DFT results

## TaMo$_4$ (space group I4/m), (001) in-plane biaxial strain of +3.6%
r²SCAN results
volume: 17 Å³ per atom

## Y$_3$ZrSn$_2$ (space group P$\bar{4}$m2)
PET-OMAD-S (machine-learned potential) results
lowest optical phonon at the zone centre (negative if imaginary): 70.02 cm⁻¹

## ordered Ga$_{0.25}$Al$_{0.75}$N (space group Cm), (001) in-plane biaxial strain of -0.5%
GGA-PBEsol results
energy relative to the unstrained cell: 0.729 meV/atom
mean in-plane stress, positive in tension: -1.935 GPa

## ordered CaPd$_2$Si$_{0.5}$Ge$_{0.5}$Bi (space group Amm2)
HSE results
calculated band gap: 0.0 eV

## Tl$_3$TaTe$_4$ (space group I$\bar{4}$3m)
SOGGA11 results
lowest optical phonon at the zone centre (negative if imaginary): -50.62 cm⁻¹

## ScAgGa (space group P$\bar{6}$m2), +0.75% [1$\bar{1}$00] uniaxial strain
mBEEF results
density of states within about 0.2 eV of the Fermi level: 0.663 states/eV per atom
mean Fermi velocity: 4.558 10⁵ m/s
energy relative to the unstrained cell: 0.775 meV/atom
uniaxial stress, positive in tension: 1.217 GPa

## delafossite PdCoO$_2$ (space group R$\bar{3}$m), +2.4% [11$\bar{2}$0]/[1$\bar{1}$00] shear strain
DFT-LDA results
density of states within about 0.2 eV of the Fermi level: 0.256 states/eV per atom
mean Fermi velocity: 3.463 10⁵ m/s

## CdZnPbO$_4$ (space group Imma)
revM11 results
calculated band gap: 6.5 eV

## Ba$_2$PbF$_6$ (space group Immm), (010) in-plane biaxial strain of +1.6%
GGA-PBEsol results
calculated band gap: 4.8 eV

## Co3IrPt8 (space group C2/m)
HISS results
magnetic moment: 0.8 μB per atom

## α-MoTe$_2$
rev-vdW-DF2 results
remark: without LO-TO splitting
highest zone-center phonon: 284 cm⁻¹
measured: highest zone-centre phonon 290 cm⁻¹ (micro-Raman)

## SrVNiAs$_2$ (space group I$\bar{4}$m2)
GGA-PBEsol results
lattice constant a: 3.933 Å
lattice constant c: 12.22 Å
density: 6.099 g/cm³
mean distance to the nearest neighbour: 2.564 Å

## CaTiPt$_2$Ge (space group I$\bar{4}$m2)
HISS results
density of states within about 0.2 eV of the Fermi level: 0.550 states/eV per atom
shear modulus (Hill average): 22.82 GPa
Young's modulus (Hill average): 64.66 GPa
elastic constant C11: 132.1 GPa
elastic constant C12: 122.0 GPa
elastic constant C13: 120.7 GPa

## NbIrTiAl (space group F$\bar{4}$3m)
GGA-PBEsol results
remark: not the ground state
lowest optical phonon at the zone centre (negative if imaginary): 144.2 cm⁻¹

## Cd2ScBiO6 (space group R3)
GGA-PBEsol results
bulk modulus: 148 GPa

## kesterite Cu$_2$MnGeS$_4$
HSE results
calculated band gap: 2.1 eV
measured: Cu2MnGeS4 (Pmn21): band gap 1.9 eV

## SrGa$_2$ (space group P6$_3$/mmc)
PET-OMAD-S (machine-learned potential) results
highest zone-centre vibration of the computed cell: 186.1 cm⁻¹

## RbIBr2 (space group R-3m)
DFT-LDA results
hole mass (harmonic mean over directions): 1.561 m_e
elastic constant C11: 12.03 GPa
elastic constant C12: 11.83 GPa
elastic constant C13: 12.06 GPa
elastic constant C33: 21.25 GPa

## In$_4$BAs$_3$Sb$_2$ (space group Cm)
PET-OMat-S (machine-learned potential) results
lowest optical phonon at the zone centre (negative if imaginary): 41.26 cm⁻¹

## B$_6$P$_2$AsSb$_3$ (space group P3m1), (10$\bar{1}$0) biaxial strain, ε$_∥$ = -2.4%, ε$_⊥$ = 0
HISS results
calculated band gap: 0.5 eV

## RaSr$_2$Se$_3$ (space group P$\bar{3}$m1), (11$\bar{2}$0) in-plane biaxial strain of +1%
PET-MAD-S 1.6 (machine-learned potential) results
volume: 34 Å³ per atom

## ordered BeMg$_{0.5}$Hg$_{0.5}$Se$_2$ (space group I$\bar{4}$)
mTASK results
electron effective mass: 0.26 electron masses

## SnGeTe$_3$ (space group P$\bar{3}$1m)
LAK results
remark: doubtful: it includes the strain energy of another functional's geometry
formation energy: -0.1 eV per atom

## D019 Ti$_3$Sn (space group P6$_3$/mmc)
MACE-MPA-0 (machine-learned potential) results
lowest optical phonon at the zone centre (negative if imaginary): 81.52 cm⁻¹